Simulation summary

According to GGA-PBEsol, ordered W0.5Mo0.5O3 (space group P21/m) (under biaxial strain of -1% in the (001) plane) has an energy relative to the unstrained cell of 2.271 meV/atom and a mean in-plane stress, positive in tension of -2.372 GPa.
At the LDA level, ordered Sn0.625Ge0.375 (space group Cm) (+3% strain along the [010] axis, no transverse cell relaxation) shows a density of states within about 0.2 eV of the Fermi level of 0.096 states/eV per atom.
According to PET-MAD-S 1.6 (machine-learned potential), ZnGeO3 ilmenite has an elastic constant C44 of 32.43 GPa.
According to SCAN, FeCoPtNi (space group Pmmm) (strained +5.4% in shear between [001] and [010]) has a density of states within about 0.2 eV of the Fermi level of 0.400 states/eV per atom, a mean Fermi velocity of 5.459 10⁵ m/s, a spin polarisation near the Fermi level of -29.35 % and a largest spin moment on one atom of 3.159 μB.
According to PBE0@PBE, a sheet of Hf2Se3S (+1.6% uniaxial strain along a shortest lattice vector) has an ionization potential of 6.40 eV.
According to GGA-PBEsol, Pb2SnSSe2 (space group Immm) has a lowest optical phonon at the zone centre (negative if imaginary) of -87.99 cm⁻¹.
According to PW91, Al2NP (space group P3m1) (under biaxial strain of -1% in the (0001) plane) has a calculated band gap of 0.00 eV.
At the LDA level, an isolated sheet of ordered WS1.5Se0.5 (+3% uniaxial strain along the shortest lattice vector) (remark: doubtful) shows an ionization potential of 5.63 eV.
At the GGA-PBEsol level, A-La2O3 (under biaxial strain of +2.25% in the (0001) plane) (remark: without LO-TO splitting) shows a top optical phonon of 434 cm⁻¹. Measurements on unstrained La2O3 (P-3m1) find a highest zone-centre phonon of 408 cm⁻¹ (single crystal, Raman spectroscopy).
According to HSE03, SnGeO4 (space group Cmmm) has a calculated band gap of 2.61 eV.
At the SevenNet-l3i5 (machine-learned potential) level, Mg2SiO4 (space group P-3m1) (initially P-3m1) shows an energy of formation of -2.75 eV per atom. Measurements on Mg2SiO4 (Pnma) find a formation enthalpy of -2174 kJ/mol, or -3.2189 eV/atom (298 K).
At the LDA level, NbW3Te8 (space group P-6m2) (remark: doubtful) shows a density of states within about 0.4 eV of the Fermi level of 0.279 states/eV per atom.
According to GGA-PBE, HfSnO4 (space group Pmn21) (pressurized to 20 GPa) has a mean electron mass of 0.42 electron masses.
According to PET-OMAD-S (machine-learned potential), ordered ZnS0.5Se0.5 (space group R3m) has a shear modulus (Hill average) of 30.59 GPa, a Young's modulus (Hill average) of 79.95 GPa, an elastic constant C11 of 118.1 GPa, an elastic constant C12 of 47.71 GPa, an elastic constant C13 of 40.71 GPa and an elastic constant C33 of 125.9 GPa.
At the LDA level, Cs3CoBr5 (space group I4/mcm) (-1% biaxial strain in the (001) plane) shows a net moment of 0.33 μB per atom.
At the SevenNet-l3i5 (machine-learned potential) level, ordered Ba0.5Sr0.5Ti0.5Zr0.5O3 (space group F-43m) shows an energy of formation of -3.16 eV per atom.